Calculated properties

Q: What does DFT-PBE give for AlCu (Pm-3m) (at 6 GPa)?
A: The volume is 13 Å³/atom.
In experiments on AlCu (C2/m) at ambient pressure, the volume is 14.03 Å³/atom (diffraction).

Task: estimate the DFT (LDA) result for PtNi₃Ge₂Si₂ (Pm, #6) (remark: doubtful: it includes the strain energy of another functional's geometry).
Answer: formation energy -0.5 eV/atom

Q: What does DFT-PBE give for NbW₇ (Im3̄m, #229)?
A: The density of states within about 0.2 eV of the Fermi level is 0.440 states/eV per atom.

Q: What does AM05 give for CoNiCu (I4mm, #107)?
A: The magnetic moment is 0.7 μB/atom.